Ga20 O40 Sn4 Te1 (C2/m, monoclinic) by r²SCANh -> atomic volume 11.6 Å3/atom
Nb1 Sb1 Ta1 (P4/nmm, tetragonal) by r2SCAN -> B_0 80 GPa
Mo3 Sc2 Si4 (Pnma, orthorhombic) by r2SCAN -> atomic volume 15.5 Å3/atom
barium yttrium oxide (Pnma, orthorhombic), (410) face by r2SCAN -> specific surface energy 1.21 J m⁻²
Ag3 Ca1 La1 (Cmcm, orthorhombic), (131) face by r2SCAN -> specific surface energy 0.74 J m⁻²
neptunium diboride (P6/mmm, hexagonal) by r2SCAN -> crystal density 12.37 g/cm3, signed distance to the hull of all other phases (positive above) -52 meV/atom, cohesive energy of the solid 6.13 eV atom⁻¹, DOS at E_F 0.59 per eV per atom; vs experiment: density = 12.47 g/cm³ (hexagonal, theoretical density from lattice)
C6 In4 Ti9 (P63/mmc, hexagonal) by r2SCAN -> enthalpy of formation -0.83 eV atom⁻¹
Y2GaSn (P21/m), (111) surface by PBEsol -> WF 3.83 eV
Mg2Ru4Al3 (I4/mmm) by r2SCAN -> B_0 123 GPa
uranium trialuminide (P63/mmc, hexagonal) by r2SCAN -> enthalpy of formation -0.26 eV atom⁻¹; vs experiment: UAl3 (cubic, Pm-3m): formation enthalpy = -105.5 kJ/mol (298 K)
Ir8 Li3 Si8 Ta5 Ti3 (R3m, rhombohedral), (10-11) face by r2SCAN (remark: may be polar) -> specific surface energy 2.02 J m⁻²
copper indium sulfide (Cm, monoclinic) by HSE06 -> magnetic moment 0.00 μB/atom
Ge3 Ni3 O12 V2 (I212121, orthorhombic) by r²SCAN+U -> enthalpy of formation -1.87 eV atom⁻¹
Ni7Si (Fm-3m) by r2SCAN -> crystal density 8.68 g/cm3, signed distance to the hull of all other phases (positive above) 20 meV/atom, cohesive energy of the solid 4.85 eV atom⁻¹, DOS at E_F 0.85 per eV per atom
Ni5 Pd1 Ta2 (P4/mmm, tetragonal) by r2SCAN -> crystal density 12.56 g/cm3, signed distance to the hull of all other phases (positive above) 47 meV/atom, cohesive energy of the solid 5.73 eV atom⁻¹, DOS at E_F 0.36 per eV per atom
La4Si2PO8Cl (P21/m) by r2SCAN -> enthalpy of formation -3.26 eV atom⁻¹
Mn3MoN4 (I-42m) by r2SCAN -> shear modulus G 51 GPa, tensile modulus 136 GPa
Ag2 Au1 Ga4 Li3 O12 Sc2 (C2/m, monoclinic) by r2SCAN -> magnetic moment 0.00 μB/atom
Hf1 N3 Ta2 (P3112, trigonal) by r2SCAN -> enthalpy of formation -1.28 eV atom⁻¹
Sc3Zr4N8 (C2/m) by r2SCAN -> atomic volume 12.5 Å3/atom
As1 B1 O3 (R3, rhombohedral) by r²SCAN+rVV10 -> crystal density 3.33 g/cm3, signed distance to the hull of all other phases (positive above) 83 meV/atom, cohesive energy of the solid 5.44 eV atom⁻¹
N5 Nb1 Ti4 (I4/m, tetragonal) by r2SCAN -> atomic volume 9.7 Å3/atom
MoOsIr2 (Cmcm), (001) surface by RPBE -> ΔE_N (RPBE) -0.65 eV, ΔE_O (RPBE) -0.44 eV, RPBE adsorption energy difference E_ads(N) − E_ads(O) -0.21 eV
Ag1 Ca7 F48 Mg16 (C2/m, monoclinic) by r²SCAN0 -> computed band gap E_g 3.98 eV
HgSe (Pnma) by rev-vdW-DF2 -> atomic volume 27.5 Å3/atom; vs experiment: HgSe (F-43m): volume = 28.15 Å³/atom (diffraction)
Ag12 Al1 Cd5 Mo1 Se12 Sn5 Te12 (C2, monoclinic) by r²SCAN+rVV10 (remark: the magnetic order is undecided) -> maximum local magnetic moment 0.72 μ_B, magnetisation μ_0M 0.01 T, energy of the lowest non-ferromagnetic order relative to the ferromagnetic state -1 meV per magnetic atom
rynersonite (calcium metatantalate), carriers: electrons by HSE06 with spin-orbit coupling where it matters, at 300 K -> m*_DOS,e (HSE06) 2.02 m0
zirconium sesquioxide (P42/nmc, tetragonal) by r2SCAN -> magnetic moment 0.00 μB/atom
ZnBeO2 (Pmc21) by r2SCAN -> electron density-of-states effective mass 0.38 m0, hole DOS mass 2.38 m0, minimum CB to CB+1 separation ΔE_min around the CBM 3.62 eV, minimum directional electron effective mass 0.37 m0, maximum directional electron effective mass 0.41 m0, magnitude of the exchange splitting of the conduction band edge 0.00 eV
Hf1 N2 Zn1 (P63mc, hexagonal) by r2SCAN -> shear modulus G 92 GPa, tensile modulus 240 GPa
cadmium metaborate (I-4, tetragonal), ion: Cu, by: interstitial, directions: 1 by HSE06 (on a learned potential's structures, which DFT didn't relax again where its forces were small, with any size correction from that potential's own relaxations, and in HSE06's lattice) -> HSE06-calculated migration energy E_m of Cu_i along the easiest route 1.59 eV
Au1 Ga1 Ir1 (P4mm, tetragonal), (001) face, sites: 1 by RPA, on RPBE's structures -> RPA adsorption energy of H 0.06 eV